First-principles data

| compound | symmetry | system | expt. | theory | remark | result |
|---|---|---|---|---|---|---|
| CsNi6Ir3In8Sb2 | No. 166 | - | - | r²SCAN+rVV10 | - | magnetization M 0.00 μB per atom |
| Zr3Tl2C2 | P-3m1 | - | - | r2SCAN | - | D_calc 9.35 g/cm3; E_coh per atom 5.87 eV per atom; Fermi-level density of states 0.234 per eV per atom |
| W4Ni2Rh3Ir7 | P-4m2 | (112) surface, no spin | - | r2SCAN | - | work function φ 4.79 eV |
| Cu4Te5Se | No. 59 | - | - | r2SCAN | - | elastic shear modulus 14 GPa; tensile modulus 38 GPa |
| TlAl7P8S32 | No. 81 | - | - | HSE06+D3 | - | magnetization M 0.00 μB per atom |
| Sr3GeI2(0 0 1) surface | No. 12 | - | - | r2SCAN | may be polar | specific surface energy 0.50 J/m² |
| Rb2FeSi3O9 | No. 2 | - | - | r²SCAN+U | the magnetic order is undecided | largest site-resolved magnetic moment 3.55 μB; magnetic polarization J 0.23 T; energetic preference for ferromagnetism over the lowest-lying alternative ordering 0.0 meV per magnetic atom |
| CsPb26HSe26 | No. 225 | - | - | r2SCAN | - | V/N 29.6 Å³ per atom |
| In5As3P2 | C2 | - | - | r2SCAN | - | V/N 27.4 Å³ per atom |
| ThH2S | No. 59 | - | - | derived from r²SCAN, and from the RPA on the lowest face (on RPBE's orbitals, with r²SCAN's relaxation) | - | Griffith fracture toughness (RPA) 0.46 MPa √m |
| SnSe2 (tin diselenide) | No. 227 | carriers: electrons | - | HSE06 with spin-orbit coupling where it matters, at 300 K | - | conduction-band DOS effective mass from HSE06 0.50 m_e |
| Hf3N4 (hafnium(IV) nitride) | No. 166 | neutral N vacancy (V_N) | - | r2SCAN | - | change in net magnetic moment per vacancy 0.00 μB |
| Ti2Al2N | No. 164 | - | - | r2SCAN | - | enthalpy of formation -0.97 eV per atom |
| Sc2O3 | Pna21 | (120) surface | - | r2SCAN | - | ionisation energy 6.21 eV |
| Ni4TlPb4Bi8 | No. 4 | - | - | r2SCAN | - | elastic shear modulus 6 GPa; tensile modulus 17 GPa |
| HfV2O7 (hafnium pyrovanadate) | No. 14 | - | HfV2O7 (Pa-3): volume = 16.77 Å³/atom (diffraction) | r2SCAN | - | V/N 18.4 Å³ per atom |
| TlPb2BiTe4 | P4/mmm | - | - | r2SCAN | - | D_calc 8.10 g/cm3; E_coh per atom 2.74 eV per atom; Fermi-level density of states 0.183 per eV per atom |
| BaCoN | No. 62 | - | - | r2SCAN | - | bulk modulus B_0 57 GPa |
| AgNi2O4 | No. 10 | - | - | r2SCAN | the magnetic order is undecided | magnetization M 0.14 μB per atom |
| m-Ni4B3(1 1 -1) surface | - | - | - | r2SCAN | on (11−1), next to Ni | r2SCAN CH4(g) dissociative chemisorption barrier 0.59 eV; dissociation barrier of adsorbed CH4 (r2SCAN) 0.78 eV; r2SCAN transition-state energy for CH4 dissociation 0.59 eV; final-state energy for CH4 dissociation onto adjacent sites (r2SCAN) 0.02 eV |
| monoclinic Cu2SiS3 | - | - | - | HSE06 | - | enthalpy of formation -0.58 eV per atom |
| Mg3BeS4 | No. 121 | - | - | HSE06 | - | magnetization M 0.00 μB per atom |
| cobalt chromite spinel | - | - | saturation moment per atom = 0.0257 μB (spinel) | r2SCAN | - | largest site-resolved magnetic moment 2.42 μB; magnetic polarization J 0.49 T; energetic preference for ferromagnetism over the lowest-lying alternative ordering -83 meV per magnetic atom |
| HgSi2O4 | No. 164 | - | - | HSE06 | - | magnetization M 0.00 μB per atom |